Computed values

BEEF-vdW run on orthorhombic ZnP2 (Pna2_1, No. 33) finished: volume per atom = 20 Å³/atom; vs experiment: ZnP2 (P43212): volume 19.82 Å³/atom (diffraction)
DFT-PBEsol run on orthorhombic Ta2AsP (Pmc2_1, No. 26) finished: Debye temperature from elastic constants = 381.9 K
DFT-HSE06 run on monoclinic Au2AsPSe8 (C2, No. 5) finished: calculated smallest valence-to-conduction band gap at the same k-point = 1.375 eV
DFT-r2SCAN run on L12 Mn3Ge (Pm-3m, No. 221), +2.4% strain along the [001] axis, no transverse cell relaxation finished: calculated band gap = 0.0 eV; vs experiment: unstrained Mn3Ge (phase not stated): band gap 0 eV (a metal, no gap)